Volume: calculated and measured

ErAu (Pm-3m): experiment: 22.08 Å³/atom (diffraction); 21.94 Å³/atom (diffraction) | calculated: GGA-PBEsol 21.61 Å³/atom; PBE0 22.43 Å³/atom; HSE 22.45 Å³/atom; GGA-PBE 22.7 Å³/atom; DFT-LDA 20.89 Å³/atom
melilite-type Sr2ZnGe2OS6: experiment: 22.92 Å³/atom (293 K, diffraction) | calculated: GGA-PBEsol 22.44 Å³/atom; vdW-DF3-opt2 22.65 Å³/atom; HSE 23.24 Å³/atom; r²SCAN 23.06 Å³/atom; SevenNet-0 (machine-learned potential) 23.69 Å³/atom
La2Co3 (Cmce): experiment: 19.59 Å³/atom (diffraction) | calculated: GGA-PBE 19.19 Å³/atom; PET-OMat-S (machine-learned potential) 19.05 Å³/atom; GGA-PBEsol 18.09 Å³/atom; r²SCAN 19.98 Å³/atom; MACE-MPA-0 (machine-learned potential) 19.24 Å³/atom
Li2SnS3 (C2/c): experiment: 18.06 Å³/atom (296 K, diffraction) | calculated: HSE06+D3 16.87 Å³/atom; r2SCAN+rVV10 17.96 Å³/atom; r²SCAN 18.25 Å³/atom; r2SCANh 18.14 Å³/atom
C6H10CoO6 (C2/c): experiment: 8.79 Å³/atom (165 K, diffraction) | calculated: r2SCAN+U+rVV10 8.62 Å³/atom
Sc3Ga2 (I4/mcm): experiment: 20.35 Å³/atom (diffraction) | calculated: r²SCAN 20.32 Å³/atom
C2H3ClOS (Pnma): experiment: 14.42 Å³/atom (150 K, diffraction) | calculated: r2SCAN+rVV10 13.46 Å³/atom
C5H8O4 (C2/c): experiment: 9.13 Å³/atom (298 K, diffraction) | calculated: r2SCAN+rVV10 8.05 Å³/atom
TlFeS2 (C2/m): experiment: 23.69 Å³/atom (diffraction) | calculated: GGA-PBE 24.83 Å³/atom; r²SCAN 24.54 Å³/atom; r2SCAN+rVV10 23.4 Å³/atom
body-centered cubic Zr: experiment: 23.72 Å³/atom (diffraction) | calculated: PET-OMAD-S (machine-learned potential) 21.77 Å³/atom; revTPSS 22.26 Å³/atom; GGA-PBEsol 21.8 Å³/atom; GGA-PBE 22.84 Å³/atom; MS-B86bl 22.72 Å³/atom
ThPd (Pnma): experiment: 24.25 Å³/atom (diffraction) | calculated: GGA-PBEsol 23.54 Å³/atom; PET-OMat-S (machine-learned potential) 24.64 Å³/atom; r²SCAN 24.42 Å³/atom; GGA-PBE 24.62 Å³/atom; PET-MAD-S 1.6 (machine-learned potential) 24.15 Å³/atom
KIr4O8 (I4/m): experiment: 12.23 Å³/atom (110 K, diffraction) | calculated: GGA-PBEsol 11.93 Å³/atom; r²SCAN 12.2 Å³/atom; PET-OMAD-S (machine-learned potential) 12.04 Å³/atom; GGA-PBE 12.46 Å³/atom; MACE-MPA-0 (machine-learned potential) 12.64 Å³/atom